{"compound": "Hf₂Ti₃Fe", "space_group": "R3̄m", "method": "DFT (r2SCAN)", "enthalpy of formation [eV atom⁻¹]": 0.0}
{"compound": "LaNi₃PtIn₆", "space_group": "Amm2", "method": "hybrid DFT (HSE06)", "enthalpy of formation [eV atom⁻¹]": -0.4}
{"compound": "FeCuSi", "space_group": "Cmcm", "method": "SevenNet-0 (machine-learned potential)", "enthalpy of formation [eV atom⁻¹]": -0.1}
{"compound": "Zn₃SbI₃", "space_group": "Pm", "method": "DFT-LDA", "remark": "doubtful: it includes the strain energy of another functional's geometry", "enthalpy of formation [eV atom⁻¹]": -0.5}
{"compound": "BeS", "space_group": "P42/mnm", "method": "BEEF-vdW", "enthalpy of formation [eV atom⁻¹]": -1.1, "measured": "BeS (zincblende, F-43m): formation enthalpy = -56 kcal/mol (298.15 K, solution calorimetry)"}
{"compound": "Ta₄Ru₅Ag", "space_group": "C2/m", "method": "hybrid DFT (HSE06)", "remark": "doubtful: it includes the strain energy of another functional's geometry", "enthalpy of formation [eV atom⁻¹]": -0.3}
{"compound": "YRh4Si6", "space_group": "I-42m", "method": "rev-vdW-DF2", "remark": "doubtful: it includes the strain energy of another functional's geometry", "enthalpy of formation [eV atom⁻¹]": -0.7}
{"compound": "Mg5Ag6Pb", "space_group": "Immm", "method": "r²SCAN+SOC", "enthalpy of formation [eV atom⁻¹]": -0.1}
{"compound": "Ca8Pt", "space_group": "Fm-3m", "method": "hybrid DFT (HSE06)", "remark": "doubtful: it includes the strain energy of another functional's geometry", "enthalpy of formation [eV atom⁻¹]": -0.3}
{"compound": "As4Se5", "space_group": "P21/m", "method": "PBEsol+D3", "remark": "doubtful: it includes the strain energy of another functional's geometry", "enthalpy of formation [eV atom⁻¹]": 0.0}
{"compound": "ordered MgMnS₁.₅Se₀.₅", "space_group": "C2/m", "method": "SevenNet-0 (machine-learned potential)", "enthalpy of formation [eV atom⁻¹]": -0.9}
{"compound": "Li₂CoInF₇", "space_group": "Ima2", "method": "PBE+U", "enthalpy of formation [eV atom⁻¹]": -2.8}
{"compound": "LuMn₂Sn₂", "space_group": "I4/mmm", "method": "DFT (PBEsol)", "remark": "not the ground state", "enthalpy of formation [eV atom⁻¹]": 0.0}
{"compound": "MgCd2ZnSe4", "space_group": "P1", "method": "PET-OMAD-S+D3(BJ) (machine-learned potential)", "enthalpy of formation [eV atom⁻¹]": -0.7}
{"compound": "Li₃VSSe₃", "space_group": "R3m", "method": "DFT (PBEsol)", "enthalpy of formation [eV atom⁻¹]": -1.0}
{"compound": "Cs₂PbCl₅Br", "space_group": "I4mm", "method": "hybrid DFT (HSE06)", "enthalpy of formation [eV atom⁻¹]": -1.4}
{"compound": "Pb2Sn2S3Te", "space_group": "Cm", "method": "SevenNet-0 (machine-learned potential)", "enthalpy of formation [eV atom⁻¹]": -0.4}
{"compound": "thortveitite-type scandium pyrosilicate", "method": "hybrid DFT (HSE06)", "enthalpy of formation [eV atom⁻¹]": -3.3}
{"compound": "PtSiCSn", "space_group": "Pmm2", "method": "DFT (r2SCAN)", "enthalpy of formation [eV atom⁻¹]": 0.1}
{"compound": "stillwellite-type barium borophosphate", "method": "mBEEF", "enthalpy of formation [eV atom⁻¹]": -3.0}
{"compound": "NTe", "space_group": "Cmcm", "system": "relaxed from P21/c", "method": "RPA@r²SCAN", "enthalpy of formation [eV atom⁻¹]": 1.0}
{"compound": "Co3NiCu2", "space_group": "P4mm", "method": "r²SCAN-L", "remark": "doubtful: it includes the strain energy of another functional's geometry", "enthalpy of formation [eV atom⁻¹]": 0.1}
{"compound": "Cr3In", "space_group": "Pm-3n", "method": "WC", "enthalpy of formation [eV atom⁻¹]": 0.4}
{"compound": "V₁₀Os", "space_group": "C2/m", "method": "MACE-MPA-0 (machine-learned potential)", "enthalpy of formation [eV atom⁻¹]": -0.2}
{"compound": "La₃Se₄", "space_group": "R3̄m", "method": "SOGGA", "remark": "doubtful: it includes the strain energy of another functional's geometry", "enthalpy of formation [eV atom⁻¹]": -1.8, "measured": "La3Se4 (I-43d): formation enthalpy = -1340 kJ/mol (298 K)"}
{"compound": "ordered V₂In₀.₅Al₀.₅C", "space_group": "P6̄m2", "method": "WC", "remark": "doubtful: it includes the strain energy of another functional's geometry", "enthalpy of formation [eV atom⁻¹]": -0.5}
{"compound": "ZnGeO3", "space_group": "Cmcm", "method": "DFT (r2SCAN)", "enthalpy of formation [eV atom⁻¹]": -1.6}
{"compound": "Sr₆TaO₈", "space_group": "Fm3̄m", "method": "DFT-LDA", "enthalpy of formation [eV atom⁻¹]": -3.3}
{"compound": "SnPb5SeTe5", "space_group": "Pm", "method": "SCAN+rVV10", "remark": "doubtful: it includes the strain energy of another functional's geometry", "enthalpy of formation [eV atom⁻¹]": -0.4}
{"compound": "ordered InAs₀.₂Sb₀.₈", "space_group": "R3̄m", "method": "vdW-DF2", "remark": "doubtful: it includes the strain energy of another functional's geometry", "enthalpy of formation [eV atom⁻¹]": 0.2}
{"compound": "Ba₂AsTaO₆", "space_group": "Fm3̄m", "method": "DFT (PBEsol)", "enthalpy of formation [eV atom⁻¹]": -2.6}
{"compound": "C₃H₅ClN₂O", "space_group": "P2₁/c", "method": "r²SCAN+D3(BJ)", "enthalpy of formation [eV atom⁻¹]": -0.3}